Formula, Space group, Case, Method, Remark, Result, expt.
ordered GaP0.4As0.6, "Cm, No. 8", -, RPBE+D3, -, calculated widest gap near the Fermi level 1.054 eV; calculated gap between filled and empty levels 1.054 eV, "GaP0.4As0.6 (alloy, F-43m): band gap 1.91 eV (300 K)"
Ag2CdO4, "I41/amd, No. 141", -, PBE, -, calculated widest gap near the Fermi level 0.666 eV; calculated gap between filled and empty levels 0.666 eV, -
elemental phosphorus, -, "Zn on a lattice site (Zn_P) in a sheet, 1-in-32 replacement", PBEsol, -, calculated widest gap near the Fermi level 1.298 eV; calculated gap between filled and empty levels 0.000 eV, -
Cu6As2P3Br3, R3, -, PBE, -, calculated widest gap near the Fermi level 0.583 eV; calculated gap between filled and empty levels 0.583 eV, -
MgZn5O6, "R3, No. 146", -, PBE+D3, -, calculated widest gap near the Fermi level 1.067 eV; calculated gap between filled and empty levels 1.067 eV, -
ordered Mg0.75Zn0.25O, "Pm-3m, No. 221", -, PBE, -, calculated widest gap near the Fermi level 2.447 eV; calculated gap between filled and empty levels 2.447 eV, -
4H-carborundum, -, -, HSE06@PBE, -, calculated widest gap near the Fermi level 3.186 eV; calculated gap between filled and empty levels 3.186 eV, band gap 3.26 eV (4H polytype)
novgorodovaite (CaCH2O3Cl), -, -, HSE06@PBE, -, calculated widest gap near the Fermi level 5.293 eV; calculated gap between filled and empty levels 5.293 eV, -
SnSi2, P3m1, -, HSE06, -, calculated widest gap near the Fermi level 0.603 eV; calculated gap between filled and empty levels 0.603 eV, -
GaBN2, "P3m1, No. 156", "Ga-site Pb (Pb_Ga) (site 1 of 3), 1-in-12 replacement", HSE06@PBE, -, calculated widest gap near the Fermi level 1.152 eV; calculated gap between filled and empty levels 1.095 eV; net spin moment of the cell 1 μB; largest spin moment on one atom 0.156 μB, -
platinum ditelluride, -, "Pt-site In (In_Pt) in a sheet, 14.3% In-doped", PBEsol, -, calculated widest gap near the Fermi level 0.684 eV; calculated gap between filled and empty levels 0.000 eV, -
Mg6S5Se, "P3m1, No. 156", "Se-site Sb (Sb_Se), 1-in-4 replacement", HSE06, doubtful, calculated widest gap near the Fermi level 1.478 eV; net spin moment of the cell 1 μB; largest spin moment on one atom 0.347 μB, -
SiGe, P3m1, -, r2SCAN, -, calculated widest gap near the Fermi level 0.657 eV; calculated gap between filled and empty levels 0.657 eV, "Si0.5Ge0.5 (alloy, amorphous): optical gap 1.45 eV (film, hydrogenated a-Si,Ge:H, about 50 at.% Ge, glow discharge, Tauc plot)"
ordered AlSb0.25As0.75, "P-42m, No. 111", at a (001) biaxial strain of +1.5%, HSE06, -, calculated widest gap near the Fermi level 1.299 eV; calculated gap between filled and empty levels 1.299 eV, -
SnSi7C8, Cm, "neutral C vacancy (site 5 of 8), 32-atom cell", optB88-vdW, -, calculated widest gap near the Fermi level 0.256 eV; calculated gap between filled and empty levels 0.212 eV, -
SnGeSiN4, "Imma, No. 74", "Ge-site Ga (Ga_Ge), 1-in-4 replacement", LDA, "doubtful: the moment doesn't fit the electron count, so bands are partly filled on this k-mesh", calculated widest gap near the Fermi level 1.882 eV; calculated gap between filled and empty levels 0.000 eV, -
HAl5O8, "P63mc, No. 186", "neutral O-site vacancy (V_O) (site 3 of 4), 28 atoms per supercell", r2SCAN, -, calculated widest gap near the Fermi level 3.374 eV; calculated gap between filled and empty levels 3.374 eV, -
aluminum(III) oxide, "R-3, No. 148", -, HSE06@PBE, -, calculated widest gap near the Fermi level 7.746 eV; calculated gap between filled and empty levels 7.746 eV, "Al2O3 (α, R-3c): band gap 8.7 eV (single crystal)"
SnGe2O6, C2, "neutral O vacancy (site 3 of 3), 36-atom cell", HSE06@PBE, -, calculated widest gap near the Fermi level 4.006 eV; calculated gap between filled and empty levels 4.006 eV, -
Al2AsP, P-4m2, "neutral As-on-P antisite, 32-atom cell", rSCAN, -, calculated widest gap near the Fermi level 1.611 eV; calculated gap between filled and empty levels 1.611 eV, -
ordered Ge0.75Si0.25, "R3m, No. 160", -, HSE06, -, calculated widest gap near the Fermi level 1.180 eV; calculated gap between filled and empty levels 1.180 eV, -
GaB5As6, "Cm, No. 8", -, r2SCAN+D3(BJ), -, calculated widest gap near the Fermi level 0.730 eV; calculated gap between filled and empty levels 0.730 eV, -
In2AlAs2Sb, Imm2, "neutral Sb vacancy, 30-atom cell", PBE, "doubtful: the moment doesn't fit the electron count, so bands are partly filled on this k-mesh", calculated widest gap near the Fermi level 0.555 eV; calculated gap between filled and empty levels 0.000 eV, -
InAl2N3, "Cm, No. 8", -, PBEsol, -, calculated widest gap near the Fermi level 1.679 eV; calculated gap between filled and empty levels 1.679 eV, -
gallium monophosphide, "R-3m, No. 166", "neutral Ga-site vacancy (V_Ga), 28 atoms per supercell", AM05, -, calculated widest gap near the Fermi level 0.216 eV; calculated gap between filled and empty levels 0.000 eV, undoped GaP (F-43m): band gap 2.26 eV (300 K)
Si6ON7, "P1, No. 1", near pair, HSE06@PBE, -, calculated widest gap near the Fermi level 3.385 eV; calculated gap between filled and empty levels 3.385 eV, -
ScInGa2O6, R3, -, optB88-vdW, -, calculated widest gap near the Fermi level 2.840 eV; calculated gap between filled and empty levels 2.840 eV, -
ScAlO3, R3c, "neutral Al-on-Sc antisite, 40-atom cell", LAK, -, calculated widest gap near the Fermi level 5.444 eV; calculated gap between filled and empty levels 5.444 eV, -
AlSb, P3m1, "neutral Al vacancy, under -0.75% of biaxial strain in the (0001) plane, 36-atom cell", r2SCAN, -, calculated widest gap near the Fermi level 1.164 eV; calculated gap between filled and empty levels 0.000 eV, undoped AlSb (F-43m): band gap 1.6 eV (300 K)
Mg2GeSiN4, P21, -, PBE, -, calculated widest gap near the Fermi level 3.510 eV; calculated gap between filled and empty levels 3.510 eV, -
cubic trihafnium tetranitride, "I-43d, No. 220", "neutral interstitial Li (Li_i), 28 atoms per supercell", PBEsol, -, calculated widest gap near the Fermi level 1.035 eV; calculated gap between filled and empty levels 0.000 eV, "undoped Hf3N4 (cubic Th3P4 type, I-43d): band gap 1.8 eV (nearly direct; spectroscopy combined with theory, soft X-ray spectroscopy)"
TiSiN2O, Cc, "neutral N vacancy (next to 2 Si and 1 Ti), 30-atom cell", HSE06, -, calculated widest gap near the Fermi level 1.730 eV; calculated gap between filled and empty levels 1.348 eV; net spin moment of the cell 1 μB; largest spin moment on one atom 0.355 μB, -